CoNi3Sc2Si4 (space group P-4m2); r²SCAN; states at the Fermi level: 0.43 per eV per atom
NpS2Cl2 (space group C2/m); r²SCAN+rVV10; elastic constant (C11): 33.2 GPa; elastic constant (C12): 23.5 GPa; elastic constant (C13): 6.8 GPa; elastic constant (C22): 54.0 GPa; elastic constant (C23): 11.1 GPa; elastic constant (C33): 24.5 GPa
H7Sr3Tc (space group P6_3/mmc); r²SCAN; hole mass (in the ab plane): 3.7 m_e; hole mass (along c): 6.8 m_e
Cu2Ga3Zr (space group Cmmm); r²SCAN; reflectance (450 nm): 52 %; reflectance (550 nm): 51 %; reflectance (633 nm): 50 %; reflectance (650 nm): 49 %
Ga4La2Ni3Ru (space group P-4m2); r²SCAN; electrons per atom (filled shells, La 5d): 2.1; band centre from the Fermi level (filled shells, La 5d): -2.64 eV; electrons per atom (filled shells, La 4f): 0.2; band centre from the Fermi level (filled shells, La 4f): -1.61 eV; electrons per atom (filled shells, Ni 3d): 8.9; band centre from the Fermi level (filled shells, Ni 3d): -1.79 eV
BrCsITl (space group R3m); r²SCAN+rVV10; field gradient Vzz (I): 1.82 ×10²¹ V/m²; field gradient's asymmetry (I): 0.00; quadrupole coupling size (I): 30.3 MHz; highest NQR line (I): 9.08 MHz; field gradient Vzz (Br): 0.074 ×10²¹ V/m²; field gradient's asymmetry (Br): 0.00
Pt4RhW (space group Pmmm); r²SCAN; log moment slope with log volume: 3.00; hydrostatic bulk modulus: 284 GPa
Mg3PtRh2 (space group Cmmm); r²SCAN (remark: metallic, and in good metals electrons carry most of the heat); bulk over shear modulus: 2.06; longitudinal sound speed: 4.96 km/s; transverse sound speed: 2.69 km/s; mean sound speed: 3.00 km/s; Debye temperature: 363 K; minimum lattice thermal conductivity: 0.95 W/(m K)
barium hexafluorostannate (space group R-3); r²SCAN; electrons per atom (filled shells, Ba 5p): 6.0; band centre from the valence band top (filled shells, Ba 5p): -8.11 eV; electrons per atom (filled shells, Sn 5s): 0.5; band centre from the valence band top (filled shells, Sn 5s): -4.94 eV; electrons per atom (filled shells, Sn 5p): 0.7; band centre from the valence band top (filled shells, Sn 5p): -2.70 eV
Ir5Mn (space group P2/m); r²SCAN; shear modulus: 194 GPa; Young's modulus: 483 GPa; Poisson ratio: 0.24; density: 20 g/cm³; hydrostatic bulk modulus: 312 GPa; universal anisotropy index: 0.31
Cl8HfZn2 (space group C2/m); r²SCAN+rVV10; cohesive energy with spin-orbit coupling: 3.52 eV/atom
MgIr2Cu (space group C2/m); r²SCAN; volume: 14.1 Å³/atom
C10H7FN2O2 (space group P2_1); r²SCAN+rVV10; volume: 9.6 Å³/atom; vs experiment: volume = 10.26 Å³/atom (293 K, diffraction)
PtSnY (space group Pnma); r²SCAN; elastic constant (C44): 55.4 GPa; elastic constant (C55): 46.1 GPa; elastic constant (C66): 42.6 GPa
LaRu2SiAs (space group I4mm); r²SCAN; mean interband ε2 from 800 to 2500 nm: 18
Po2RaSr (space group R-3m); r²SCAN+rVV10 shifted to the HSE06 gap; refractive index at 589 nm (across c): 2.85; refractive index at 589 nm (along c): 2.90